Computed values

BiSbSeTe2 (P2/m)
functional: r2SCAN+D3(BJ)
volume: 32.0 Å³ per atom

RbCd4As3 (C2/m)
functional: GGA-PBE
volume: 28.2 Å³ per atom
experimental value: RbCd4As3 (R-3m): volume = 26.70 Å³/atom (200 K, diffraction)

Ti2InN3 (P-3m1)
functional: GGA-PBEsol
volume: 10.4 Å³ per atom

Li2Mg4CoAu (R-3m)
functional: r²SCAN
volume: 16.5 Å³ per atom

AgNO2 (Imm2)
functional: r2SCAN+D3(BJ)
volume: 13.0 Å³ per atom
experimental value: volume = 14.10 Å³/atom (diffraction)

MoP (P63/mmc)
functional: GGA-PBEsol
volume: 14.2 Å³ per atom
experimental value: MoP (P-6m2): volume = 14.35 Å³/atom (diffraction)

L12 Pd3Pt
functional: GGA-PBEsol
volume: 14.6 Å³ per atom

Pb2AlNbO6 (P4/mmm)
functional: GGA-PBEsol
volume: 12.1 Å³ per atom